Computed values

We ran r²SCAN+D3(BJ)-ATM on TiIrHgAl (space group F-43m, no. 216) and found that its density of states within about 0.2 eV of the Fermi level is 0.472 states/eV per atom and its mean Fermi velocity is 2.567 10⁵ m/s.
When CsCu3S2 (space group P-3m1, no. 164) is calculated with PBEsol (remark: doubtful: two programs disagree under PBEsol), the energy of formation is -0.5 eV per atom.
We ran HSE06 on Ca2Al3SnGe4 (space group Cm, no. 8) and found that its density of states within about 0.4 eV of the Fermi level is 0.186 states/eV per atom.
When In3GaAl2N6 (space group P3m1, no. 156) is calculated with optPBE-vdW, the lowest optical phonon at the zone centre (negative if imaginary) is 53.09 cm⁻¹.
We ran WC on L12 TiCo3 (space group Pm-3m, no. 221) and found that its net moment is 0.7 μB per atom.
We ran PBEsol on Mg2Ge2P3As (space group C2, no. 5) (remark: doubtful) and found that its mean electronic relative permittivity is 10.29 and its long-wavelength refractive index (mean over directions) is 3.208.
When ilmenite-type CaSnO3 is calculated with r2SCAN, the volume is 13 Å³ per atom. When CaSnO3 (R-3) is measured, the volume is 13.29 Å³/atom (diffraction).
We ran PET-OMAD-S (machine-learned potential) on TiPd2Cd (space group P4/mmm) (remark: doubtful: the cell is unstable against strain in DFT) and found that its bulk modulus is 130 GPa.
We ran EV93 on Hg8S3SeTe4 (space group P3m1) and found that its theoretical band gap is 0.0 eV.
We ran PET-OMat-S (machine-learned potential) on Sr2Ge (space group Fm-3m) and found that its mean lattice thermal conductivity at 300 K is 3.492 W/(m K) and its mean lattice thermal conductivity at 300 K with a single isotope of each element is 3.526 W/(m K).
We ran r²SCAN+D3(BJ) on Li2BaS2 (space group P-3m1, no. 164) and found that its energy of formation is -1.9 eV per atom.
When Hf3ZrCN3 (space group Immm, no. 71) is calculated with r2SCAN, the resistivity at 300 K is 13 μΩ cm.
When Cu6GaGe (space group P-6m2, no. 187) is calculated with LDA, the theoretical band gap is 0.0 eV.
When TaWMoRh (space group P4mm, no. 99) is calculated with PBEsol, the lowest optical phonon at the zone centre (negative if imaginary) is 106.7 cm⁻¹.
We ran r2SCAN on Ni5PdB6 (space group Cm, no. 8) and found that its density of states within about 0.4 eV of the Fermi level is 0.275 states/eV per atom.
When VTa3Nb2C6 (space group P3m1, no. 156) is calculated with MACE-MPA-0 (machine-learned potential) (remark: without LO-TO splitting), the top optical phonon is 685 cm⁻¹.
When C11b Cr2Al (space group I4/mmm, no. 139) (-1.6% biaxial strain in the (110) plane) is calculated with HSE06, the theoretical band gap is 0.0 eV.
When In3GaN4 (space group P-4m2, no. 115) is calculated with PET-OMat-S (machine-learned potential), the volume is 15 Å³ per atom.
When Mg3SiO (space group Pm-3m, no. 221) is calculated with MACE-MPA-0 (machine-learned potential) (remark: without LO-TO splitting), the top optical phonon is 375 cm⁻¹.
We ran HSE06 on Tl2WO4 (space group I-42m, no. 121) and found that its theoretical band gap is 3.4 eV.
When Cs3BO3 (space group P63/m) is calculated with HSE06, the theoretical band gap is 1.9 eV.
When Co2AlSi2 (space group P-3m1, no. 164) (+3% biaxial strain in the (0001) plane) is calculated with r2SCAN, the volume is 13 Å³ per atom.
When Ti2Rh2AsP (space group P-4m2) is calculated with optB88-vdW, the lowest optical phonon at the zone centre (negative if imaginary) is 134.9 cm⁻¹.
When Hf2RuRh (space group P4/mmm, no. 123) is calculated with MS-PBEl, the density of states within about 0.2 eV of the Fermi level is 0.650 states/eV per atom and the mean Fermi velocity is 4.326 10⁵ m/s.